First-principles data

r2SCAN+rVV10 run on monoclinic Ti3SiSe8 (space group C2/m, monoclinic) finished: average DOS within approximately ±0.4 eV of the Fermi level = 0.281 states/eV per atom
r²SCAN run on W3MoO12 (space group Cm), -1.2% uniaxial strain along [100] finished: volume = 14.0 Å^3/atom
r2SCAN+D3(BJ) run on scheelite-type ThGeO4 finished: minimum optical phonon frequency ω_min at the Γ point (imaginary modes negative) = 112.7 cm^-1, ε_∞ (isotropic average) = 4.111, directionally averaged long-wavelength refractive index = 2.027, birefringence (n_e − n_o) = 0.002; vs experimental value: ThGeO4 (I41/amd): refractive index = 1.954 (at 589 nm, along c, polarizing microscope)
LDA run on orthorhombic SiSe2, +1.5% isotropic strain within the (100) plane (remark: doubtful: it relaxed to a cell whose proportions differ from the given one's by over 8%) finished: harmonic average of the effective mass of holes over crystal directions = 1.009 mₑ, strain energy = 2.619 meV/atom, mean biaxial stress (tension positive) = 1.071 GPa